r²SCAN run on CuBe2GaS4 (I-42m) finished: DOS effective mass of electrons mde = 0.58 m_0, hole density-of-states effective mass = 2.43 m_0, minimum energy separation to the next conduction band for states near the CBM = 0.11 eV, lightest principal electron mass = 0.60 m_0, maximum directional electron effective mass = 0.65 m_0, absolute CBM offset between spin channels = 0.00 eV
r2SCAN+rVV10 run on CaF₂ (Fm3̄m, #225) finished: compression modulus = 93 GPa [observed: bulk modulus = 86.3 GPa (fluorite, 298 K, adiabatic)]
r²SCAN run on KNi₄Sb₂ (R3̄m, #166) finished: elastic shear modulus = 16 GPa, elastic modulus (E) = 45 GPa
r2SCAN+rVV10 run on pyrite-type ZnSe2 (Pa-3) (remark: with most of the surface rearranged) finished: elongation of the equilibrium morphology = 1, flatness of the crystal's equilibrium form = 1, Wulff area fraction of the main facet family = 62 %, average surface energy of the equilibrium crystal shape = 0.441 J/m², formation energy ΔEf for a 5 nm crystallite = -0.372 eV atom⁻¹, degree of sphericity of the equilibrium crystal habit = 0.92
HSE run on Mg₂ZnTe₃ (Cc, #9) finished: computed min. direct gap = 2.92 eV, computed band gap with SOC = 2.63 eV
PET-MAD, by classical dynamics at 300 K run on La₂Pt₄B (P2₁/m, #11), temperature: 1600 finished: linear CTE at 300 K (MD, universal potential) = 9.4 ppm/°C
r²SCAN run on BaCuScS₃ (Cmcm, #63) finished: magnetization M = 0.00 μ_B/atom
r2SCAN+rVV10 run on Zn₃Cr₃O₈ (R3̄m, #166), (0001) surface plane finished: electron work function = 4.02 eV
r²SCAN run on KB₆ (Pm3̄m, #221) finished: density = 2.31 g/cm^3, formation energy with respect to competing phases = -8 meV atom⁻¹, E_coh = 5.51 eV atom⁻¹, DOS(EF) = 0.17 per eV per atom [observed: density = 2.29 g/cm³ (CaB6 type, cubic, liquid displacement)]
r2SCAN+U run on Gd7ScV8F48 (Fm-3m) finished: average volume per atom = 17.6 A^3/atom
r²SCAN run on Mg₄AuHg₃ (P4/mmm, #123), (104) surface plane finished: surface energy per unit area = 0.66 J/m²
r²SCAN run on Zr₂Ta₃Ge₄ (Pnma, #62), (021) surface plane finished: surface energy per unit area = 1.98 J/m²
r²SCAN run on post-perovskite CaSnO₃ finished: compression modulus = 149 GPa [observed: CaSnO3 (Pnma): bulk modulus = 163 GPa (high-pressure diffraction)]
r²SCAN run on MnNiAs (P-62m) finished: compression modulus = 118 GPa
r²SCAN run on LaMg₂PN₄ (I4̄2m, #121) finished: magnetization M = 0.00 μ_B/atom
r2SCAN+U run on Lu₇CoW₈O₃₂ (C2, #5) finished: computed band gap = 0.72 eV
r²SCAN run on CaMg₃Ag₂ (P6/mmm, #191) finished: average volume per atom = 22.9 A^3/atom
HSE06 with spin-orbit coupling where it matters run on Ag₂Te₄O₁₁ (P1̄, #2) finished: electron band mass = 1.03 m_0
HSE run on Ba(O₂)₂ (P1̄, #2) finished: computed min. direct gap = 2.39 eV, density = 3.87 g/cm^3, formation energy with respect to competing phases = 70 meV atom⁻¹
r2SCAN+rVV10 run on LaSb₂ (Cmce, #64) finished: specific surface energy of the easiest face in its most favourable termination = 0.69 J/m²
r²SCAN run on Zr₃Zn₃C (Fd3̄m, #227), (111) surface plane finished: surface energy per unit area = 1.84 J/m²
HSE run on KBi(CO3)2 (C2/c) finished: formation enthalpy = -1.52 eV atom⁻¹
RPBE run on GaNb4S8 (F-43m), (100) surface finished: energy of hydrogen adsorption with the revised Perdew–Burke–Ernzerhof (RPBE) functional = 0.51 eV
HSE run on Pr₂Ti₂O₅S₂ (I4/mmm, #139) (remark: 4f levels left out) finished: computed band gap = 2.05 eV
RPBE run on PrPdSn (Pnma, #62), (101) surface plane finished: energy of nitrogen adsorption with the revised Perdew–Burke–Ernzerhof (RPBE) functional = -0.04 eV
r²SCAN run on Sr12FeW8O36 (P-1), no spin finished: formation enthalpy = -2.80 eV atom⁻¹
r2SCAN, against HSE06's band edges run on Mg3BN3 (P4/mmm), Cu on Mg's site finished: EC − ED = 0.40 eV, depth of the defect's deepest level from the nearer band edge = 0.40 eV
HSE run on clinopyroxene MgGeO3 (C2/c) finished: computed min. direct gap = 4.67 eV [observed: MgGeO3 (Pbca): optical gap = 5.68 eV (polycrystal, 295 K, diffuse reflectance)]
r²SCAN run on Ga₇Al₂₄WN₃₂ (P1, #1), (011) surface plane finished: surface energy per unit area = 2.12 J/m²
r²SCAN run on Pt₉Zn₂Sb (P4/mmm, #123), interstitial C atom (Cᵢ) finished: binding energy of an extra carbon atom to the host lattice = -1.45 eV, ΔV_rel(C_i) = 10.2 Å³, ΔM_tot of the cell on adding one C atom = 0.00 μB
r2SCAN+rVV10 run on ZnInAlS₄ (I4̄, #82) finished: lowest antisite pair formation energy = 0.20 eV
GGA-PBEsol run on Hf₅Zr₂N₂ (C2/m, #12) finished: elastic shear modulus = 62 GPa, elastic modulus (E) = 163 GPa